DFT results

Crystal; Space group; System; Theory; Remark; Volume per atom [A^3/atom]; lab value
Li2Co3NbO8; R-3m; -; GGA-PBE; -; 9.9; -
V4Cr2Co3O18; P-1; -; PBE+U; -; 11.2; -
NbTi3O8; P2/m; +1% biaxial strain in the (010) plane; vdW-DF-cx; -; 10.9; -
In6NP3Sb2; P3m1; -0.8% strain applied along the [1-100] axis; PET-OMat-S (machine-learned potential); -; 27.6; -
rock-salt lithium bromide; -; -; DFT-LDA; -; 18.7; volume 20.81 Å³/atom (diffraction)
Co3NiSi8; C2/m; -; GFN1-xTB (tight binding); -; 13.9; -
KInHf2O6; P4/mmm; under 2.5 GPa pressure; PET-MAD-S 1.6 (machine-learned potential); -; 13.4; -
SrCr3O6; C2/m; -; PBE+U; -; 11.4; -
PbTiO2S; P4/mmm; -; GGA-PBEsol; -; 15.1; -
CsCl-type RuSi; Pm-3m; -; r2SCAN meta-GGA; -; 12.4; -
RbNaCO3; P3m1; -1.5% strain applied along the [0001] axis; GGA-PBEsol; -; 15.6; -
cubic lead hafnate; Pm-3m; optimization started from an orthorhombic Pmmm cell; GGA-PBE; -; 14.4; PbHfO3 (Pbam): volume 14.12 Å³/atom (diffraction)
AuCu3-type LaPd3; -; -; GGA-PBEsol; -; 18.0; volume 18.98 Å³/atom (diffraction)
AgGaTe2; R3m; -; rev-vdW-DF2; -; 25.4; AgGaTe2 (I-42d): volume 29.51 Å³/atom (diffraction)
wurtzite InN; P63mc; -; GGA-PBEsol; -; 15.4; volume 15.39 Å³/atom (diffraction)
Sn2SiGeO8; Cmmm; at 4 GPa; rigid-ion Morse (force field); -; 10.2; -
Zn2SSe; P-4m2; -; r2SCAN meta-GGA; -; 21.0; -
CoVSe4; Cmmm; under 5 GPa pressure; AM05; -; 17.8; -
Bi3Te2Se; P3m1; -; DFT-LDA; -; 31.4; -
YSc2AlN4; I4/mmm; -; GGA-PBEsol; -; 11.4; -
Hf2Sn2Se3S5; Cm; -; PBE+D3(BJ); -; 23.4; -
Mg3S2Se; P3m1; -; GGA-PBEsol; -; 23.7; -
CrWN2; P-6m2; -; GGA-PBEsol; "not the ground state; doubtful"; 9.1; -
HgZnS2; Cm; -1.5% biaxial strain in the (010) plane; Stillinger-Weber (force field); -; 22.0; -
Al2CS; R3m; -0.5% strain applied along the [1-100] axis; GGA-PBE; -; 15.7; -
WPb2; P6222; -1% isotropic strain within the (0001) plane; EAM (force field); -; 25.6; -
W4MoCAs4; P3m1; -; SCAN; -; 14.6; -
ThCr2Si2-type BaPd2As2; -; -; GGA-PBEsol; -; 20.9; -
Cd2SSe; P-4m2; -2% strain applied along the [100] axis; Stillinger-Weber (force field); -; 25.9; -
Cd3B2Sn3C2; P-6m2; -0.8% isotropic strain within the (0001) plane; SevenNet-l3i5 (machine-learned potential); -; 18.1; -
In3NPAs; Imm2; -; GGA-PBEsol; -; 22.5; -
Ga3O4; Fd-3m; -; PET-OMat-S (machine-learned potential); -; 11.4; -